the HfBaAs2 (11-20) surface (space group R-3m, no. 166) (8.0 Å film) was studied in GGA-PBEsol, where its calculated band gap equals 0.16 eV.
Within HSE, the (001) surface of CaMgGe (space group Pnma) (4.1 Å film) is found to have a calculated band gap of 0.67 eV.
Within HSE, the (101) surface of VWSn (space group I4/mmm) (6.2 Å film) is found to have a calculated band gap of 0.00 eV.
Within GGA-PBEsol, ReMoAu10 (space group Imm2) is found to have a calculated band gap of 0.00 eV.
A (100)-oriented slab of Zr2Ge (about 8 Å thick, with Sn for the outermost Ge) was studied in HSE, where its calculated band gap equals 0.00 eV.
Within HSE, the RuYSi (100) surface (space group P4/nmm, no. 129) (18.7 Å film) is found to have a calculated band gap of 0.00 eV.
Within HSE, Cr4GeC2As (space group P-6m2, no. 187) is found to have a calculated band gap of 0.00 eV.
strontium aluminate (space group C2, no. 5) was studied in r2SCANh, where its calculated band gap equals 5.72 eV. When SrAl2O4 (P21) is measured, the optical gap is 6.5 eV (onset of fundamental absorption in VUV spectra).
Within rMS-RPBEl, Pt8Nb (space group I4/mmm, no. 139) is found to have a calculated band gap of 0.00 eV.
A sheet of PtSe2 (space group R-3m) (3 layers) was studied in HSE12s, where its calculated band gap equals 0.86 eV. As measured, PtSe2 (1T monolayer, P-3m1) has a band gap of 2.0 eV (monolayer, film, 77 K, scanning tunnelling spectroscopy).
the InBaP (100) surface (space group P4/nmm, no. 129) (11.3 Å film) was studied in r²SCAN, where its calculated band gap equals 0.00 eV.
the CuMoTiHf (110) surface (space group P4mm, no. 99) (6.9 Å film) was studied in GGA-PBEsol, where its calculated band gap equals 0.00 eV.
Within GGA-PBEsol, the Bi2SnGa2 (101) surface (space group I4/mmm, no. 139) (3.7 Å film) is found to have a calculated band gap of 0.00 eV.
Within GGA-PBEsol, the Ni3CoFe2 (11-20) surface (space group P-3m1, no. 164) (7.4 Å film) is found to have a calculated band gap of 0.00 eV.
Within HSE, the Ni5Ru4V4 (101) surface (space group I4/m, no. 87) (10.4 Å film) is found to have a calculated band gap of 0.00 eV.
Al2PSb (space group Pmc21, no. 26) was studied in HSE, where its calculated band gap equals 1.45 eV.